At the PBE level, AuCs2Br4 [I4/mmm, no. 139] (remark: doubtful: it includes the strain energy of another functional's geometry) shows a formation energy from the elements of -1.18 eV atom⁻¹.

According to PBE, Mo2S3 [P21/m, no. 11] (+1.2% biaxial strain parallel to (100)) has a unit-cell edge length a of 6.117 angstrom, a b lattice parameter of 3.245 angstrom, a cell length c of 8.774 angstrom, a theoretical density of 5.644 g/cm³, an avg. NN distance r_NN of 2.392 angstrom and a shortest Mo–neighbor distance in the first coordination shell of 2.333 angstrom. In experiments on unstrained Mo2S3 (monoclinic, P21/m), the density is 5.91 g/cm³.

At the r2SCAN+D4 level, InTe [P63/mmc, no. 194] (+1.6% strain along the [11-20] axis, no transverse cell relaxation) shows a calculated lowest direct band-gap energy E_dir of 0.574 eV. Experiment gives InTe (P63/mmc) a band gap of 2.1 eV (film, 1 layer, scanning tunnelling spectroscopy).

According to PBEsol, rock-salt AgBr [Fm-3m] has a volume per atom of 22.8 Å^3/atom. As measured, it has a volume of 24.07 Å³/atom (diffraction).

According to PBEsol, orthorhombic tridymite (SiO2) [C2221] has a distance from Si to its farthest first-shell neighbor of 1.620 angstrom.

According to LDA, PbGeO2 [Cm, no. 8] (P = 2 GPa) (remark: doubtful) has a m_h* (harmonic average over directions) of 2.562 m₀.

At the LDA level, BAs [P63/mmc, no. 194] (-1.5% biaxial strain parallel to (0001)) shows a volume per atom of 17.0 Å^3/atom. Measurements on unstrained BAs (F-43m) find a volume of 13.63 Å³/atom (diffraction).

At the PBEsol level, Ga3Sc3YN7 [I4mm, no. 107] (remark: doubtful: the gap is so narrow that the bands may be crossed or inverted) shows a calculated lowest direct band-gap energy E_dir of 0.039 eV.

According to PET-MAD-S 1.6+D3(BJ) (machine-learned potential), In4TeSe2S [P3m1, no. 156] has a K_0 of 29 GPa.

At the PBEsol level, Sc2YLaO6 [P3m1, no. 156] (remark: doubtful) shows a m_h* (harmonic average over directions) of 1.221 m₀.

According to PET-OMAD-S (machine-learned potential), Pt2Mo-type Ni2V [Immm, no. 71] (+1% [100] uniaxial strain) has a lowest optical-branch frequency at the BZ center (negative for an imaginary mode) of 186.1 cm⁻¹.

According to LDA, Cu4AgCo [Pm, no. 6] has a mean density of states in a window of roughly ±0.2 eV centred on E_F of 0.598 states/eV per atom, a spin polarization near the Fermi level of -50.00 % and a maximum local spin moment of 1.306 Bohr magnetons.

According to PBEsol, SnGe [P63mc, no. 186] has a volume per atom of 28.5 Å^3/atom.

According to PBEsol, BaFeO3 [P63/mmc] (+2.25% shear strain between [1-100] and [11-20]) has a magnetic moment per atom of 0.40 μB/atom. Experiment gives unstrained BaFeO3 (cubic perovskite, Pm-3m) a saturation moment per atom of 0.7 μB (powder, in a saturating field, magnetisation).

According to PBE, NaK5S3 [P-62m, no. 189] has a lowest optical-branch frequency at the BZ center (negative for an imaginary mode) of -51.58 cm⁻¹.

At the r2SCAN level, A15 HgTi3 [Pm-3n, no. 223] shows a theoretical density of 8.231 g/cm³, an avg. NN distance r_NN of 2.666 angstrom, a unit-cell edge length a of 5.179 angstrom and a mean Hg-site bond distance (CN = 12) of 2.895 angstrom. As measured, it has a = 5.189 Å (A15, gamma phase, 540-760 C).

According to PBE, Ru2YP2 [I4/mmm, no. 139] has a volume per atom of 15.7 Å^3/atom.

At the SevenNet-0 (machine-learned potential) level, TaAlBa2O6 [Fm-3m, no. 225] (remark: without LO-TO splitting) shows a highest optical phonon frequency at Γ of 739 cm⁻¹.

According to PBE, Pt3Ru5 [Pmm2, no. 25] (+2% [100] uniaxial strain) has a distance from Pt to its farthest first-shell neighbor of 2.877 angstrom and a mean strain normal to the load axis of -0.582 %.

At the revTPSS level, a 2D sheet of MoWSe4 (biaxial strain ε_∥ = +4.5%) shows an electron affinity χ of 4.30 eV.

At the PBEsol level, Sc3La4LuSi4 [C2/m, no. 12] (-1% [001] uniaxial strain) shows a volume per atom of 24.6 Å^3/atom.

At the PBEsol level, TiWSi2 [P-6m2, no. 187] shows a calculated band-gap energy of 0.00 eV.

According to PBE, delta-TiN has a C44 of 159.9 GPa, a VRH Poisson's ratio of 0.230, a longitudinal wave speed c_L in a polycrystal of 9.871 km s⁻¹, an aggregate shear-wave velocity V_S of 5.848 km s⁻¹ and a Debye temperature Θ_D from the average sound velocity of 907.7 K. Measurements on it find a C44 of 163 GPa (cubic), a Poisson's ratio of 0.19 (cubic), a longitudinal speed of sound of 9.4 km/s (Brillouin scattering), a transverse speed of sound of 5.72 km/s (Brillouin scattering) and a Debye temperature of 636 K (B1, calorimetric, computed per mole of metal atoms, not per mole of all atoms, low-temperature specific heat).

According to PBEsol, HfWO5 [Pm] has a shortest O–neighbor distance in the first coordination shell of 1.792 angstrom and a distance from O to its farthest first-shell neighbor of 2.139 angstrom.